{"formula": "FeGaAl", "sg": "I4mm", "xc": "r²SCAN", "D_calc [g/cm3]": 6.54, "energy above the convex hull of competing phases [meV/atom]": 69, "atomization energy per atom [eV atom⁻¹]": 3.82, "density of states at the Fermi level [per eV per atom]": 0.03}
{"formula": "CaTi2O4", "sg": "Cmcm", "case": "double counting: following, bands: pbesol, kelvin: 600", "xc": "PBEsol+DMFT at 600 K with no U on the anions", "smaller of the magnetic-ion shares of the valence and conduction band edge states in DMFT, taken as 0 when no gap exists or a wide band sets it [%]": 0.00}
{"formula": "Li2PbF6", "sg": "P-31m", "xc": "r²SCAN", "V/N [A^3/atom]": 11.2}
{"formula": "Ti5Si3", "sg": "P63/mcm", "xc": "r²SCAN", "bulk modulus B [GPa]": 148, "experiment": "bulk modulus = 140 GPa (single crystal, Hill average of elastic constants measured by resonance)"}
{"formula": "LiScSe2", "sg": "Fd-3m", "xc": "r2SCAN+rVV10", "D_calc [g/cm3]": 4.30, "energy above the convex hull of competing phases [meV/atom]": -69, "atomization energy per atom [eV atom⁻¹]": 4.65}
{"formula": "ZrVCl6", "sg": "P-31m", "xc": "HSE", "theoretical direct gap Eg^dir [eV]": 2.54, "bandgap calculated with spin–orbit coupling (SOC) [eV]": 2.51}
{"formula": "Pd4AuBi", "sg": "C2/m", "xc": "r²SCAN", "theoretical electronic band gap [eV]": 0.00}
{"formula": "FeCo(110) surface", "sg": "Fd-3m", "xc": "r²SCAN", "work function φ [eV]": 4.85}
{"formula": "La2InN", "sg": "Cmcm", "xc": "r²SCAN", "elastic shear modulus [GPa]": 32, "Young's modulus [GPa]": 83}
{"formula": "Bi2MgTe4", "sg": "R-3m", "xc": "r2SCAN+rVV10", "E_form [eV atom⁻¹]": -0.48}
{"formula": "tetragonal Cu2S", "xc": "HSE", "theoretical electronic band gap [eV]": 1.74, "experiment": "Cu2S (phase not stated): band gap = 1.2 eV (0 K)"}
{"formula": "Mg2Ge2As3P", "sg": "C2", "xc": "HSE", "theoretical direct gap Eg^dir [eV]": 1.77, "bandgap calculated with spin–orbit coupling (SOC) [eV]": 1.73}
{"formula": "InGaAsP", "sg": "R3m", "xc": "AFQMC on cohesion (against r2SCAN)", "AFQMC correction to the cohesive energy [eV atom⁻¹]": 0.11}
{"formula": "antimonselite (Sb2Se3)", "xc": "HSE", "theoretical direct gap Eg^dir [eV]": 1.43, "experiment": "smallest direct gap = 1.22 eV"}
{"formula": "ZnFeRhO4", "sg": "Imma", "xc": "r2SCAN+U", "V/N [A^3/atom]": 10.9}
{"formula": "SmPtGe2", "sg": "Immm", "case": "(105) surface", "xc": "r²SCAN", "E_surf [J m⁻²]": 1.03}